Simulation summary

| Formula | Symmetry | Case | lab value | Theory | Remark | Volume [Å³ per atom] |
|---|---|---|---|---|---|---|
| C15 ScAl2 | - | - | - | r²SCAN | - | 18.0 |
| LaYSc2O6 | Cm | +0.75% uniaxial strain along [100] | - | DFT-LDA | - | 12.8 |
| alpha-MnS | - | - | volume 17.82 Å³/atom (diffraction) | PET-OMat-S (machine-learned potential) | not the ground state | 15.4 |
| HfZr3S8 | P-4m2 | - | - | GGA-PBE | - | 20.7 |
| Sc2Ti2O7 | C2/m | +1.5% uniaxial strain along [100] | - | rigid-ion Morse (force field) | - | 13.3 |
| Pb2SiC | Cm | - | - | r²SCAN | - | 23.7 |
| orthorhombic tridymite (SiO2) | C2221 | -3% uniaxial strain along [010] | unstrained SiO2 (C2221): volume 15.08 Å³/atom (diffraction) | non-SCC DFTB (tight binding) | - | 14.0 |
| CdSnF6 | R-3 | - | volume 15.06 Å³/atom (diffraction) | revPBE | - | 16.5 |
| rock-salt RbBr | Fm-3m | +3% biaxial strain in the (110) plane | unstrained RbBr (Fm-3m): volume 40.65 Å³/atom (diffraction) | MACE-MPA-0+D3(BJ) (machine-learned potential) | - | 41.8 |
| WCrO6 | P4/mmm | - | - | GGA-PBEsol | - | 12.7 |
| zinc-blende SiGe | - | -1.6% biaxial strain in the (110) plane | - | GGA-PBEsol | - | 20.7 |
| Cd5SSe2Te2 | R3m | -1.5% biaxial strain in the (0001) plane | - | GGA-PBE | - | 31.0 |
| Sn2GePb | P3m1 | -2% uniaxial strain along [0001] | - | SCAN | - | 32.9 |
| Co4B3 | C2/c | -1.5% uniaxial strain along [010] | - | PET-OMat-S (machine-learned potential) | - | 8.2 |
| MnFe2PdNi2 | Cm | -1.2% biaxial strain in the (001) plane | - | SevenNet-l3i5 (machine-learned potential) | - | 12.4 |
| Nb3AsP2 | Imm2 | -2% uniaxial strain along [100] | - | PET-OMat-S (machine-learned potential) | - | 16.6 |
| BN | P-6m2 | - | BN (F-43m): volume 5.91 Å³/atom (diffraction) | DFT-LDA | - | 8.6 |
| Pb2NbZrO6 | P4/mmm | -1.5% biaxial strain in the (001) plane | - | GGA-PBE | - | 13.9 |
| BeAl | P-6m2 | - | - | DFT-LDA | - | 12.4 |
| WMoO6 | P4/nmm | - | - | GGA-PBE | - | 14.5 |
| GeSiO4 | C2221 | - | - | GGA-PBE | - | 15.2 |
| Pb2RuSnO6 | P4/mmm | - | - | SevenNet-0 (machine-learned potential) | - | 13.5 |
| L11 CuNi | R-3m | - | - | GGA-PBEsol | - | 10.8 |
| wurtzite GaAs | - | - | GaAs (F-43m): volume 22.59 Å³/atom (diffraction) | DFT-LDA | - | 22.0 |